Simulation summary

When sodium tetrachloroindate in R$\bar{3}$m, #166 is calculated with DFT (PBE), the density is 3.090 g/cm^3, the mean NN distance is 2.678 Å, the unit-cell parameter a is 4.999 Å, the c-axis length is 20.83 Å and the average distance from the Cl site to its first coordination shell is 3.069 Å. When Cu$_{7}$In$_{4}$Pd in P$\bar{3}$m1, #164 ([11$\bar{2}$0] axis strained uniaxially by -0.5%) is calculated with DFT (PBEsol), the N(E) within ~0.4 eV of E$_{F}$ is 0.232 states/eV per atom, the strain energy per atom is 0.025 meV per atom and the uniaxial stress σ (positive in tension) is -0.119 GPa. We ran DFT (PBEsol) on In2AlN3 in P3m1 (-2% biaxial strain in the (10-10) plane) and found that its V/N is 13.5 Å3/atom. When Gd$_{3}$Ge$_{6}$Pt$_{4}$ in P2$_{1}$/m, #11 is calculated with PBE+U, the net magnetization is 0.00 μ_B/atom. We ran DFT (PBEsol) on In2Ga2PSb3 in R3m and found that its calculated VBM–CBM gap is 0.00 eV. We ran AM05 on Cl$_{12}$Cs$_{4}$SnTi in P4/mmm, #123 and found that its calculated minimum direct band gap is 2.319 eV. We ran r²SCAN+rVV10 on GeSi$_{5}$W$_{3}$ in Cm, #8 (remark: doubtful: it includes the strain energy of another functional's geometry) and found that its formation enthalpy is -0.25 eV/atom. We ran PET-MAD-S 1.6+D3(BJ) (machine-learned potential) on Ba$_{2}$HfO$_{6}$Pb in P4/mmm, #123 (ε$_{biax}$ = +3% in the (001) plane) (remark: without LO-TO splitting) and found that its top zone-centre optical mode is 748 cm-1. When 2H-tungsten diselenide (biaxially strained by +2% in the (0001) plane, cell otherwise fixed) is calculated with GW (G0W0 from PBE), the calculated VBM–CBM gap is 1.24 eV. In the lab, unstrained WSe2 (2H, P63/mmc) shows a band gap of 1.2 eV. We ran DFT (r2SCAN) on ordered GeS$_{0.375}$Se$_{0.625}$ in C2/m, #12 (under 1.5 GPa) and found that its calculated VBM–CBM gap is 0.00 eV. When ordered Ga$_{1.5}$Al$_{0.5}$O$_{3}$ in Cm, #8 (ε$_{biax}$ = +1% in the (100) plane) is calculated with GLLB-SC (remark: doubtful), the direction-averaged hole mass m$_{h}$ (harmonic mean) is 4.091 mₑ. We ran DFT (PBEsol) on a sheet of Ga2SeTe2 (on the lattice of Sc2SeTe2) and found that its N(E) within ~0.2 eV of E$_{F}$ is 0.469 states/eV per atom. We ran DFT (PBEsol) on O$_{6}$Pb$_{2}$ScTa in Amm2, #38 ([001] axis strained by +1%, remaining dimensions unchanged) and found that its strain energy per atom is 0.675 meV per atom and its uniaxial stress σ (positive in tension) is 1.612 GPa. We ran r²SCAN+rVV10 on ordered GeS$_{0.5}$Se$_{0.5}$ in R$\bar{3}$m, #166 (remark: doubtful: it includes the strain energy of another functional's geometry) and found that its formation enthalpy is -0.19 eV/atom. We ran PBE+U on Co$_{3}$Fe$_{9}$O$_{16}$ in P$\bar{4}$m2, #115 and found that its formation enthalpy is -1.64 eV/atom. We ran DFT (PBE) on ordered Cd$_{0.25}$Zn$_{0.75}$O in Pm, #6 (ε$_{biax}$ = -1.5% in the (001) plane) and found that its electron effective mass is 0.08 mₑ.